HgTiTeO6 (P312, No. 149) was studied in DFT-r2SCAN, where its G equals 29 GPa and its E equals 82 GPa.
BeZn5P4 (Pmmn, No. 59) was studied in DFT-r2SCAN, where its theoretical density equals 4.40 g/cm³, its energy above the convex hull of competing phases equals 20 meV per atom and its cohesive energy of the solid equals 2.74 eV per atom.
The (310) surface plane of Cs4CaH4S (I4/m, No. 87) was studied in r²SCAN+rVV10, where its γ_surf equals 0.21 J/m^2.
Within DFT-r2SCAN, Zr3C2N (P4/nmm, No. 129) is found to have a magnetization M of 0.00 μB/atom.
Within DFT-r2SCAN, the (101) surface plane of Sc4Mg2HfTaAs8 (Cmmm, No. 65) is found to have a γ_surf of 0.62 J/m^2.
The (110) surface plane of YZrCN (P4/mmm, No. 123) was studied in PET-MAD, on structures that it relaxed and DFT didn't (remark: on (110), nearest to C and Zr), where its NH3 dissociation barrier from the adsorbed state, with energies and relaxed structures from a machine-learned interatomic potential equals 0.71 eV, its transition-state energy for NH3 dissociation (MLIP energies and geometries) equals -0.05 eV and its machine-learned force field (MLFF) energy of side-by-side NH3 dissociation products at MLFF-optimized geometries equals -0.52 eV.
Measurements on BiBO3 (P21/c) find a volume of 13.07 Å³/atom (diffraction). Within DFT-r2SCAN, bismuth orthoborate (BiBO3) (Cc, No. 9) is found to have a mean atomic volume of 12.9 Å³ per atom.
Within DFT-r2SCAN, Gd8V7O24 (P-1) is found to have a B0 of 171 GPa.
Within r²SCAN+rVV10, Tl6W2TeO18 (P21, No. 4) (remark: no self-trapped carrier was found) is found to have an electron self-trapping energy of 0.00 eV.
Within HSE06+D3, Cs6As2Se7 (P21/m, No. 11) is found to have a computed Eg (direct) of 2.07 eV, a computed fundamental gap including spin–orbit effects of 1.97 eV, a theoretical density of 4.47 g/cm³ and an energy above the convex hull of competing phases of 11 meV per atom.
barium superoxide (Ba(O2)2) (R-3m, No. 166) was studied in r²SCAN+rVV10, where its maximum magnetic moment on an individual atom equals 0.35 μ_B, its saturation magnetic polarisation Js equals 0.33 T, its Fermi-level spin polarization magnitude equals 100 % and its ferromagnetic stabilization energy relative to the lowest competing magnetic order equals 5.9 meV per magnetic atom.
Be49C17N10 (F-43m, No. 216) was studied in DFT-HSE06, where its computed Eg (direct) equals 3.10 eV.